DFT results

Calculations on KHf2V3O12 (R-3c) with HSE06 yield a calculated least direct gap of 4.67 eV.
With r2SCAN, we obtain for Al2SiO5 (C2/m) a calculated least direct gap of 6.78 eV. Experiment gives Al2SiO5 (Pnma) a band gap of 9.1 eV (single crystal, XPS valence edge plus core-level electron energy loss onset).
Calculations on LaMg2AsS5 (P-1) with r²SCAN+rVV10 yield a calculated least direct gap of 2.04 eV.
With r2SCAN, we obtain for AlTa3N6 (Cm) a calculated least direct gap of 2.69 eV.
With r2SCAN, we obtain for Al2NbO5 (P-1) a calculated least direct gap of 1.06 eV.
Calculations on ZrV2O6 (Cm) with r²SCAN+U yield a calculated least direct gap of 1.24 eV.
Calculations on MgWN2 (R3m) with HSE06 yield a calculated least direct gap of 2.38 eV.
Calculations on NaFeMoO5 (C2/c) with HSE06 yield a calculated least direct gap of 2.94 eV and a calculated band gap with spin-orbit coupling of 2.90 eV.
Calculations on YMgVO4F2 (P-1) (ISPIN = 1) with r2SCAN yield a calculated least direct gap of 4.09 eV.
Calculations on Fe9O10 (P-1) with r²SCAN+U yield a calculated least direct gap of 1.30 eV.
Calculations on Te2S5 (P2/c) with r²SCAN+rVV10 yield a calculated least direct gap of 1.14 eV.
Calculations on Ni2SiO5 (P-1) with HSE06 yield a calculated least direct gap of 2.33 eV and a density of 4.87 g/cm³.